Task: estimate the DFT (PBEsol) result for CaTl3 (space group Pm-3m) (using the LaTl3 cell parameters).
Answer: density of states within about 0.2 eV of the Fermi level 0.559 states/eV per atom and mean Fermi velocity 8.830 10⁵ m/s

Task: estimate the DFT (PBEsol) result for delta-titanium hydride (space group Fm-3m) (under 2 GPa).
Answer: lowest optical phonon at the zone centre (negative if imaginary) 1182 cm⁻¹

When HgTe (F-43m) at ambient pressure is measured, the volume is 33.85 Å³/atom (diffraction).
Q: What does PBE+D3(BJ) give for zinc-blende mercury telluride (under 2 GPa)?
A: The volume is 34.1 Å³ per atom.

Experiment gives TiN (Fm-3m) a volume of 9.51 Å³/atom (diffraction).
Task: estimate the DFT (PBE) result for rock-salt titanium nitride (space group Fm-3m).
Answer: volume 9.6 Å³ per atom